Calculated properties

Within HLE17, K2ScSbTe2S2 (P2/m) is found to have a theoretical electronic band gap of 1.36 eV.
Within HISS, TaCuAl (Imma) is found to have a theoretical electronic band gap of 0.00 eV.
Within DD-r2SCANH, NiSnF6 (R-3) (-3% uniaxial strain along [0001]) is found to have a theoretical electronic band gap of 8.53 eV.
Within r2SCAN0, KAg2BiCl6 (R-3) is found to have a theoretical electronic band gap of 5.53 eV.
MnFeGa2 (P4/mmm) was studied in MS-PBEl, where its theoretical electronic band gap equals 0.00 eV.
Within HSE06, MgZrZn2 (Fm-3m) is found to have a theoretical electronic band gap of 0.00 eV.
Within LDA, IrRhCuSi (F-43m) is found to have a theoretical electronic band gap of 0.00 eV.
Within PBEsol, Hg3ZnTe4 (Pm) is found to have a theoretical electronic band gap of 0.00 eV.
Within PBEsol, BaTeSe2 (P4mm) (+2% biaxial strain in the (001) plane) is found to have a theoretical electronic band gap of 0.00 eV.
Rh3Zn2Sb (P-3m1) (+1% uniaxial strain along [11-20]) was studied in HSE06, where its theoretical electronic band gap equals 0.00 eV.
Within HSE06, VGeAs (I4mm) is found to have a theoretical electronic band gap of 0.00 eV.
Within HISS, AuAgIn2O4 (P-6m2) (at 4 GPa) is found to have a theoretical electronic band gap of 1.53 eV.
Within HSEsol+SOC, Zr3Nb3Ir2 (R32) (on the lattice of Ti3Nb3Ir2) is found to have a theoretical electronic band gap of 0.00 eV.
Within OFR2, Pd3Si (Pm-3m) (on the lattice of Ni3Si) is found to have a theoretical electronic band gap of 0.00 eV.
rock-salt lutetium monoselenide was studied in HSE06, where its theoretical electronic band gap equals 0.00 eV.
BaPtZn2Sn (I4mm) was studied in HSE06, where its theoretical electronic band gap equals 0.00 eV.
BaCaO4 (Cmmm) was studied in HSE06, where its theoretical electronic band gap equals 4.27 eV.
alpha-platinum dioxide (P63mc) (+2% biaxial strain in the (0001) plane) was studied in r2SCAN+rVV10, where its theoretical electronic band gap equals 1.29 eV. Measurements on PtO2 (P-3m1) find a band gap of 1.8 eV (nanostructure, quoted from Jin et al.).
manganese monogermanide (P213) (at 15 GPa) was studied in HSE06, where its theoretical electronic band gap equals 0.00 eV. In experiments on MnGe (P213) at ambient pressure, the band gap is 0 eV (a metal, no gap).
K2TeBr4 (I4/mmm) (on the lattice of K2TeI4) was studied in BEEF-vdW, where its theoretical electronic band gap equals 1.71 eV.
ZnZrPbO5 (P-1) was studied in HISS+SOC, where its theoretical electronic band gap equals 3.47 eV.
Within HSE06, TaTi5C3 (R3) is found to have a theoretical electronic band gap of 0.00 eV.
Within rVV10, YCdNS (R-3m) (on the lattice of YZnNS) is found to have a theoretical electronic band gap of 0.42 eV.
Zr2CoIr3In2 (C222) (+3% biaxial strain in the (010) plane) was studied in HSEsol, where its theoretical electronic band gap equals 0.00 eV.